Measurements on FeNi3 (Pm-3m) find a volume of 11.14 Å³/atom (diffraction). According to optB88-vdW, L12 FeNi3 in Pm-3m has a volume per atom of 11.1 Å³ per atom.
Experimentally, BaO (Fm-3m) has a smallest direct gap of 3.98 eV (NaCl type, single crystal, 2 K, direct gap at X point). According to G₀W₀@PBE, rocksalt barium monoxide in Fm-3m, No. 225 (r2SCAN-optimized structure) has a computed minimum direct band gap of 3.72 eV.